Calculated properties

Cd<sub>2</sub>GeSiAs<sub>4</sub> [No. 82]
functional: HSE06
lowest zone-centre optic mode frequency (negative when imaginary): 50.82 cm^-1

K2SeSO8 [P1]
functional: PBEsol
arithmetic mean of the Voigt and Reuss shear moduli: 8.75 GPa
Young's modulus (Voigt–Reuss–Hill average): 22.27 GPa
highest phonon frequency at q = 0 for the cell used in the calculation: 1250 cm^-1
excess enthalpy over a mechanical mixture of P-1 KSO<sub>4</sub> and P-1 KSeO<sub>4</sub>: 2.098 meV per atom
Poisson's ratio from the Hill-averaged bulk and shear moduli: 0.272
longitudinal sound speed in the polycrystalline material: 3.261 km s⁻¹

HgGaAlS<sub>3</sub>Se [No. 1], -3% biaxial strain in the (010) plane
functional: PBEsol
lowest zone-centre optic mode frequency (negative when imaginary): 51.48 cm^-1
mean electronic dielectric constant ε<sub>∞</sub>: 7.148
mean long-wavelength refractive index: 2.674

In<sub>2</sub>GaN<sub>3</sub> [No. 164], +1.5% uniaxial strain along [0001]
functional: GW (G0W0@HSE06)
theoretical band gap E<sub>g</sub>: 1.45 eV

PtAgC<sub>4</sub>N<sub>4</sub> [No. 63]
functional: r²SCAN+D3(BJ)
remark: without LO-TO splitting
highest phonon wavenumber at q = 0 (without LO–TO splitting): 2275 cm^-1

Ca<sub>3</sub>PBr<sub>3</sub> [No. 221], -1% uniaxial strain along [001]
functional: r²SCAN
lowest zone-centre optic mode frequency (negative when imaginary): 42.83 cm^-1
mean electronic dielectric constant ε<sub>∞</sub>: 4.476
mean long-wavelength refractive index: 2.116

FrPtO<sub>2</sub> [No. 63]
functional: BEEF-vdW
theoretical band gap E<sub>g</sub>: 0.00 eV

SrRh<sub>2</sub>B<sub>2</sub>N [No. 139]
functional: r²SCAN
enthalpy of formation: -0.86 eV atom⁻¹

AuSn<sub>2</sub> [No. 58], +1.5% biaxial strain in the (010) plane
functional: r²SCAN
mean atomic volume: 25.7 Å³ per atom
expt.: unstrained AuSn2 (Pbca): volume = 23.88 Å³/atom (diffraction)

HfMoN2 [Pmmn]
functional: r²SCAN
enthalpy of formation: -1.08 eV atom⁻¹

NbIr<sub>3</sub> [No. 221], +2.25% biaxial strain in the (001) plane, other dimensions held
functional: PBEsol
remark: without LO-TO splitting
highest phonon wavenumber at q = 0 (without LO–TO splitting): 153 cm^-1

Ru<sub>3</sub>GeSi<sub>2</sub> [No. 123]
functional: r²SCAN
near-Fermi-level density of states (DOS, window half-width ≈ 0.2 eV): 0.127 states/eV per atom
free-carrier plasma energy averaged over all directions: 5.807 eV
bare in-plane plasma frequency ω<sub>p</sub>,ab: 5.949 eV
Drude plasma energy ħω_p along the c axis: 5.514 eV
⟨ρλ⟩ (orientational average): 16.07 10⁻¹⁶ Ω m²
ρ<sub>0λ</sub> within the basal plane: 15.42 10⁻¹⁶ Ω m²

Al<sub>3</sub>InPAs<sub>3</sub> [No. 8]
functional: r²SCAN
ρ<sub>calc</sub>: 4.974 g/cm^3
average nearest-neighbour interatomic distance: 2.596 Å
lattice parameter along the a axis: 12.57 Å
b: 3.745 Å
unit-cell parameter c: 6.504 Å
lattice parameter β (conventional cell): 100.1 degrees

ordered Sn<sub>0.125</sub>Si<sub>0.875</sub> [No. 121], -2% biaxial strain in the (001) plane
functional: PBEsol
E(ε) − E(0): 8.382 meV per atom
average in-plane stress (σ<sub>xx</sub> + σ<sub>yy</sub>)/2 (tensile > 0): -3.172 GPa

kesterite MgCu<sub>2</sub>SnSe<sub>4</sub>
functional: rSCAN
remark: doubtful: it includes the strain energy of another functional's geometry
enthalpy of formation: -0.62 eV atom⁻¹

La<sub>2</sub>NiP<sub>2</sub> [No. 139], +3% biaxial strain in the (100) plane
functional: HSE12s
mean atomic volume: 26.1 Å³ per atom

rutile germania, +2% uniaxial strain along [001], other dimensions held
functional: HSE06
theoretical band gap E<sub>g</sub>: 3.30 eV
expt.: unstrained GeO2 (rutile, P42/mnm): band gap = 4.6 eV

YTaAs [No. 139], +2.25% biaxial strain in the (001) plane, other dimensions held
functional: r²SCAN+SOC
near-Fermi-level density of states (DOS, window half-width ≈ 0.2 eV): 0.610 states/eV per atom
E(ε) − E(0): 19.15 meV per atom
average in-plane stress (σ<sub>xx</sub> + σ<sub>yy</sub>)/2 (tensile > 0): 6.309 GPa

Cs2CaMgAs2 [P-4m2]
functional: r²SCAN+rVV10
enthalpy of formation: -0.95 eV atom⁻¹

CsLi3Br4 [Pm-3m]
functional: PBEsol
enthalpy of formation: -1.43 eV atom⁻¹

CrRu<sub>5</sub> [No. 65]
functional: PBEsol
remark: without LO-TO splitting
highest phonon wavenumber at q = 0 (without LO–TO splitting): 247 cm^-1

TaWIr<sub>6</sub> [No. 187]
functional: PET-OMat-S (machine-learned potential)
bulk modulus B: 328 GPa

Mg<sub>2</sub>YIr<sub>2</sub> [No. 139]
functional: PBEsol
enthalpy of formation: -0.34 eV atom⁻¹

Mg<sub>2</sub>Pb<sub>3</sub>S<sub>4</sub>Se [No. 160]
functional: LDA
enthalpy of formation: -0.70 eV atom⁻¹